{"compound": "TiIrGe", "space_group": "P-6m2", "system": "(11-20) slab, 10.6 Å film", "observed": "bulk TiIrGe (Pnma): band gap = 0 eV (a metal, no gap)", "method": "hybrid DFT (HSE06)", "calculated E_gap [eV]": 0.00}
{"compound": "β-NaBH₄", "space_group": "P4₂/nmc", "method": "GW (G0W0 from r²SCAN)", "calculated E_gap [eV]": 9.40}
{"compound": "Au4Ag3In2", "system": "(001) film, about 8 Å thick (on the ordered crystal's own axes)", "method": "DFT-LDA", "calculated E_gap [eV]": 0.00}
{"compound": "HgAs₂", "space_group": "P-3m1", "system": "(11-20) slab, 5.5 Å film", "method": "vdW-DF3-opt2", "calculated E_gap [eV]": 0.00}
{"compound": "TiS₂I₂", "space_group": "C2/m", "system": "2D form, 1 layer", "method": "HSE12s", "calculated E_gap [eV]": 1.77}
{"compound": "MgSc₂Ir", "space_group": "P4/mmm", "method": "DFT (r2SCAN)", "calculated E_gap [eV]": 0.00}
{"compound": "NiCu₃", "space_group": "P-6m2", "system": "(11-20) slab, 6.2 Å film", "observed": "bulk Cu0.75Ni0.25 (alloy, Fm-3m): band gap = 0 eV (metallic, no gap)", "method": "DFT (r2SCAN)", "calculated E_gap [eV]": 0.00}
{"compound": "Co₂GaGe", "space_group": "Fm-3m", "method": "DFT (r2SCAN)", "calculated E_gap [eV]": 0.00}
{"compound": "MgPd₃Au₃", "space_group": "P6₃/m", "system": "(10-11) slab, 7.6 Å film", "method": "hybrid DFT (HSE06)", "calculated E_gap [eV]": 0.00}
{"compound": "chalcopyrite ZnGeSb₂", "method": "DFT (r2SCAN)", "calculated E_gap [eV]": 0.21}
{"compound": "Cu₄Pt₄Au", "space_group": "Imm2", "method": "DFT (r2SCAN)", "calculated E_gap [eV]": 0.00}
{"compound": "Sc₃AgIn₂", "space_group": "P4/mmm", "system": "(110) slab, 9.5 Å film", "method": "hybrid DFT (HSE06)", "calculated E_gap [eV]": 0.00}